crystal, symmetry, theory, mean atomic volume [Å3/atom], measured
cesium lead triiodide (CsPbI3), Cmcm, PET-OMat-S (machine-learned potential), 48.9, "CsPbI3 (Pnma): volume 44.51 Å³/atom (295 K, diffraction)"
PbZnSi, F-43m, DFT (PBEsol), 23.0, -
Al8GaInN10, P4/m, hybrid DFT (HSE06), 8.8, -
NiFeK2Cl6, C2, SevenNet-0 (machine-learned potential), 28.9, -